Calculated properties

crystal & space group & system & functional & computed smallest direct gap [eV] & experiment \\
\hline
monoclinic Ga$_{3}$Al$_{2}$As$_{4}$Sb & Cm, #8 & - & DFT (PBEsol) & 0.696 & - \\
hexagonal ZnTe(11$\bar{2}$0) slab & P6$_{4}$22, #181 & 5.0 Å thick & r2SCAN meta-GGA & 1.384 & bulk ZnTe (F-43m): band gap = 2.26 eV (298 K) \\
rhombohedral NaAcPo$_{2}$(10$\bar{1}$0) slab & R$\bar{3}$m, #166 & 8.3 Å thick & HSEsol & 1.649 & - \\
monoclinic CsHgBrI$_{2}$(110) slab & P2$_{1}$/m, #11 & 10.2 Å thick & HISS & 4.025 & - \\
tetragonal BaPbCl$_{4}$(101) slab & P4/mmm, #123 & 12.2 Å thick & HSE06 hybrid DFT & 4.577 & - \\
orthorhombic BeZnTe$_{2}$(010) slab & Pmc2$_{1}$, #26 & 14.3 Å thick & HSE03 & 2.576 & - \\
orthorhombic SrSn$_{2}$Se$_{3}$ & Pmc2$_{1}$, #26 & - & HSE06 hybrid DFT & 0.690 & - \\
Rb$_{4}$BeP$_{2}$ & - & thin (11$\bar{2}$0)-oriented layer, about 9 Å thick, orientation given in the ordered crystal's axes, with tin in place of the outermost beryllium & HSEsol & 0.625 & - \\
Mg2HgZnS4 & P3m1 & (11-20) surface, 9.9 Å film & r2SCAN meta-GGA & 2.181 & - \\
monoclinic K$_{2}$CdSbH & P2$_{1}$/m, #11 & - & r2SCAN meta-GGA & 1.247 & - \\
tetragonal Pb$_{5}$S$_{4}$Se(100) slab & I4/m, #87 & 9.4 Å thick & HSE06 hybrid DFT & 1.652 & - \\
alpha-cristobalite GeO2 & P41212 & (001) surface, 10.8 Å film & HSE06 hybrid DFT & 3.945 & bulk GeO2 (rutile, P42/mnm): band gap = 4.68 eV (10 K, optical absorption) \\
trigonal GaAl$_{3}$N$_{2}$P$_{2}$(11$\bar{2}$0) slab & P3m1, #156 & 3.5 Å thick & r2SCAN+rVV10 & 3.079 & - \\
W2SeTe3 & P2/m & - & DFT-LDA & 0.906 & - \\
SnBr2 & P-3m1 & sheet, 2 layers & HSEsol & 2.979 & bulk SnBr2 (Pnma): band gap = 3.4 eV (powder, 300 K, diffuse reflectance) \\
orthorhombic Mg$_{2}$HgS$_{3}$ & Fdd2, #43 & - & HSE06 hybrid DFT & 2.754 & - \\
cubic TaOsSb(110) slab & F$\bar{4}$3m, #216 & 10.9 Å thick & HSEsol & 0.450 & - \\
cubic CaYAuSn(110) slab & F$\bar{4}$3m, #216 & 5.2 Å thick & HISS+SOC & 0.551 & - \\
orthorhombic BaH$_{2}$TeO$_{2}$F$_{4}$(100) slab & Pmn2$_{1}$, #31 & 12.3 Å thick & r2SCAN+D3(BJ)-ATM & 5.404 & bulk BaH2TeO2F4 (Pmn21): optical gap = 5.9 eV \\
BaCuSF & - & thin (100)-oriented layer, ca. 8 Å thick, outermost fluorine exchanged for chlorine & DFT (PBEsol) & 1.701 & - \\
monoclinic RbTlS(110) slab & C2/m, #12 & 8.4 Å thick & HSE06 hybrid DFT & 1.834 & - \\
BiVO4 & Pbcn & (010) surface, 17.8 Å film & HSE06 hybrid DFT & 3.981 & - \\
orthorhombic ZnV$_{2}$O$_{6}$(110) slab & Amm2, #38 & 5.6 Å thick & OFR2 & 2.016 & bulk ZnV2O6 (C2/m): smallest direct gap = 2.6 eV (powder, diffuse reflectance) \\
cubic Ba$_{2}$AuSb & Fm$\bar{3}$m, #225 & - & r2SCAN meta-GGA & 1.244 & - \\